Calculated properties

Compound	Symmetry	Case	measured	Functional	Remark	Result
cubic antiperovskite Ca3NSb	-	-	-	PET-OMAD-S (machine-learned potential)	without LO-TO splitting	highest optical phonon frequency at Γ 325 cm-1
vacancy-ordered double perovskite Cs2TeCl6	Fm-3m, cubic	-	-	LAK	-	calculated minimum direct band gap 3.159 eV
HfSiC2	R3m, rhombohedral	uniaxial strain ε = +1% along [0001]	-	MACE-MPA-0 (machine-learned potential)	-	strain energy E_s 0.881 meV/atom; longitudinal stress in uniaxial tension (+) or compression (−) 2.054 GPa
W2MoC3	P-6m2, hexagonal	-	-	PBE	-	mean density of states in a window of roughly ±0.2 eV centred on E_F 0.179 states/eV per atom
SrZn5	P6/mmm, hexagonal	at the lattice parameters of SrAg5	-	PBE	-	calculated bandgap 0.00 eV
fluorite-type SrCl2	Fm-3m	-	volume 28.30 Å³/atom (diffraction)	PBE	-	V/N 29.0 Å³ per atom
wurtzite BP	P6_3mc, hexagonal	-3.6% (11-20) biaxial strain, out-of-plane dimension fixed	-	PBEsol	-	average nearest-neighbor distance ⟨d_NN⟩ 1.896 angstrom; shortest center-to-vertex distance in the B coordination polyhedron 1.896 angstrom; longest B–neighbour distance in the first coordination sphere 1.918 angstrom
InBN2	P-4m2, tetragonal	-	-	LDA	-	second-order elastic constant C13 166.2 GPa; second-order elastic constant C33 453.4 GPa; second-order elastic constant C44 125.9 GPa; polycrystalline Poisson's ratio ν (Hill average) 0.281; longitudinal wave speed c_L in a polycrystal 7.721 km s⁻¹; speed of sound (shear waves, polycrystal) 4.264 km s⁻¹
LiInSi	F-43m	-	-	PBEsol	without LO-TO splitting	highest optical phonon frequency at Γ 293 cm-1
ZrTiSi4	F222, orthorhombic	-	-	r2SCAN	-	mean density of states in a window of roughly ±0.2 eV centred on E_F 0.329 states/eV per atom; isotropically averaged Drude plasma energy 5.420 eV; bulk resistivity × MFP, directional mean 12.42 10⁻¹⁶ Ω m²
CaCSe3	R-3c, rhombohedral	-	-	PBEsol	-	second-order elastic constant C33 29.53 GPa; second-order elastic constant C44 13.49 GPa; polycrystalline Poisson's ratio ν (Hill average) 0.367; longitudinal wave speed c_L in a polycrystal 3.496 km s⁻¹; speed of sound (shear waves, polycrystal) 1.604 km s⁻¹; Debye characteristic temperature from elastic data 182.2 K
Zr2TaC3	I4/mmm, tetragonal	-	-	optB88-vdW	-	calculated bandgap 0.00 eV
LaLiSi3	I4mm	-	-	PBEsol+SOC	-	calculated bandgap 0.00 eV
wurtzite AlN	P63mc	+0.75% uniaxial strain along [11-20]	unstrained AlN (wurtzite, P63mc): band gap 6.2 eV (298 K)	LDA (VWN)	-	calculated minimum direct band gap 4.138 eV
TaMo2	P-3m1, trigonal	-	-	r2SCAN	-	second-order elastic constant C13 201.6 GPa; second-order elastic constant C33 330.3 GPa; second-order elastic constant C44 119.0 GPa; isotropically averaged Drude plasma energy 7.404 eV; unscreened plasma energy in the basal plane 7.256 eV; Drude plasma energy ħω_p along the c axis 7.691 eV
HfZrC2	P4/mmm, tetragonal	-	-	MACE-MPA-0 (machine-learned potential)	-	lowest optical-branch frequency at the BZ center (negative for an imaginary mode) 176.0 cm-1
tetragonal PbTiO3	P4mm, tetragonal	-	-	GW (G0W0 from LDA)	-	calculated bandgap 3.24 eV
NbVC	P3m1, trigonal	-	-	PET-OMat-S (machine-learned potential)	without LO-TO splitting	highest optical phonon frequency at Γ 614 cm-1
wurtzite AgI	-	-	band gap 2.8 eV	HSE06@PBE	-	calculated bandgap 2.45 eV
CaPd2As2	I4/mmm	-	-	LDA	-	mean density of states in a window of roughly ±0.2 eV centred on E_F 0.353 states/eV per atom
ScAlP2	P-4m2, tetragonal	-	-	PBEsol	-	lowest optical-branch frequency at the BZ center (negative for an imaginary mode) 91.73 cm-1
2H-SiC	-	(0001) biaxial strain, ε = +1.5%	unstrained SiC (β, F-43m): bulk modulus 220 GPa	PBEsol	-	bulk modulus B 199 GPa
Be	P6_3/mmc, hexagonal	at a pressure of 4.5 GPa	Be (P63/mmc) at ambient pressure: shear modulus 140 GPa (polycrystal, extruded structural-grade beryllium), C13 14 GPa (single crystal, 300 K); Be (hcp, P63/mmc) at ambient pressure: Young's modulus 303 GPa, C11 292.3 GPa (single crystal), C12 26.7 GPa (single crystal)	PBEsol	-	mean density of states in a window of roughly ±0.2 eV centred on E_F 0.058 states/eV per atom; arithmetic mean of the Voigt and Reuss shear moduli 168.5 GPa; Young's modulus E in the Hill approximation 360.0 GPa; second-order elastic constant C11 345.8 GPa; second-order elastic constant C12 41.20 GPa; second-order elastic constant C13 15.80 GPa
Y2C	R-3m, rhombohedral	-	-	PBEsol	-	resistivity–mean free path product in the basal plane 14.11 10⁻¹⁶ Ω m²; ρλ figure of merit for c-axis transport 33.20 10⁻¹⁶ Ω m²
Ca2As	I4/mmm, tetragonal	-	-	PBEsol	-	second-order elastic constant C44 29.69 GPa; polycrystalline Poisson's ratio ν (Hill average) 0.184; longitudinal wave speed c_L in a polycrystal 5.090 km s⁻¹; speed of sound (shear waves, polycrystal) 3.167 km s⁻¹; Debye characteristic temperature from elastic data 349.0 K
YAgO2	P6_3/mmc, hexagonal	-	-	PBEsol	-	lowest optical-branch frequency at the BZ center (negative for an imaginary mode) 30.16 cm-1; average κ_L at 300 K 13.52 W/m-K; κ_ph(300 K) perpendicular to the c axis 11.67 W/m-K; phonon thermal conductivity along the c-axis at 300 K 17.20 W/m-K; isotropic average of the lattice thermal conductivity tensor at 300 K in the absence of isotopic disorder 13.61 W/m-K
CsAu3Te2	P-3m1, trigonal	-	-	PBEsol	-	lowest optical-branch frequency at the BZ center (negative for an imaginary mode) 10.61 cm-1; mean electronic dielectric constant ε_∞ 7.524; n_avg (long-wavelength limit, mean over directions) 2.743
Al2PSb	P-4m2, tetragonal	at a pressure of 2 GPa	-	PBE	-	calculated bandgap 0.63 eV
Rb4Br3F	Pm-3m	-	-	revPBE	-	electron effective mass m* 0.42 m₀
half-Heusler HfPtGe	F-43m, cubic	uniaxial strain ε = +0.8% along [001]	-	r2SCAN	doubtful	electron effective mass m* 1.01 m₀
L12 ZrIr3	-	(001) biaxial strain, ε = +1.5%	-	revPBE	-	calculated bandgap 0.00 eV
tetragonal CsAuI3 perovskite	I4/mmm	-	-	PBEsol	-	lowest optical-branch frequency at the BZ center (negative for an imaginary mode) 25.52 cm-1